| formula | space group | case | theory | remark | result | experiment |
|---|---|---|---|---|---|---|
| GaAl3P2Sb2 | No. 160 | - | PBE | - | GH 26.83 GPa; E_VRH 69.88 GPa; C11 91.25 GPa; C12 51.14 GPa; C13 30.16 GPa | - |
| 3R-molybdenum disulfide | No. 160 | 2D form, 1-layer-thick film | r2SCAN+rVV10 | - | electron affinity (EA) 4.36 eV | MoS2 (P63/mmc): electron affinity 4 eV |
| hcp aluminum | - | - | PBE | - | volume 16.6 A^3/atom | Al (Fm-3m): volume 16.60 Å³/atom (diffraction) |
| Al2PAs | No. 156 | (11-20) facet, thickness t = 7.9 Å | PBE+D3(BJ) | doubtful: it includes the strain energy of another functional's geometry | specific surface energy 0.93 J/m² | - |
| NbW3S4Se4 | No. 156 | P_Se center (site 2 of 4), doped with 25% phosphorus | PBE | doubtful: the average over energy may be far from the value at the Fermi level itself, and can even change the other way | electronic density of states near the Fermi level (within about 0.4 eV) 0.222 states/eV per atom | - |
| Ti2Nb3CN4 | No. 71 | - | PBE | - | electronic density of states near the Fermi level (within about 0.2 eV) 0.420 states/eV per atom | - |
| WMoN | No. 119 | (100) facet, thickness t = 4.2 Å | SevenNet-l3i5 (machine-learned potential) | - | specific surface energy 1.55 J/m² | - |
| Ta2Nb2CN3 | C2/m | (010) surface, 4.5 Å film | PBEsol | - | electronic density of states near the Fermi level (within about 0.2 eV) 0.666 states/eV per atom | - |
| zirconium carbosulfide MAX phase | - | - | r2SCAN+rVV10 | - | electronic density of states near the Fermi level (within about 0.2 eV) 0.196 states/eV per atom | - |
| zinc-blende CdTe | F-43m | neutral Te vacancy, 32-atom cell | PBE | - | average displacement of first-nearest-neighbor atoms away from the defect site -0.093 angstrom; greatest distance moved by any host atom 0.912 angstrom | - |
| GeSi3O8 | No. 5 | Sn_Si center (site 2 of 2), sublattice concentration 1/6 | PET-OMat-S (machine-learned potential) | - | substitution energy E_sub 4.69 eV | - |
| titanium | No. 225 | (110) facet, thickness t = 5.7 Å | PBEsol | - | work function 3.41 eV | Ti (P63/mmc): work function 4.33 eV (approximate) |
| MnB | - | (001) film, about 8 Å thick | r2SCAN | - | electronic density of states near the Fermi level (within about 0.2 eV) 0.473 states/eV per atom; spin polarisation in the vicinity of the Fermi level -18.85 %; highest spin moment of any atom 3.312 μ_B | - |
| Ga3Al2As3Sb2 | I-4m2 | (100) surface, 6.3 Å film | SevenNet-0 (machine-learned potential) | - | specific surface energy 0.47 J/m² | - |
| TiMoSi2 | No. 31 | (100) facet, thickness t = 3.9 Å | r2SCAN | - | average nearest-neighbour interatomic distance 2.495 angstrom; distance between the top and bottom atomic planes of the slab 2.282 angstrom; minimum distance between any two atoms 2.486 angstrom | - |
| Hf4Sn2SiGeO16 | No. 47 | - | PBEsol | - | effective mass of electrons 0.34 m₀ | - |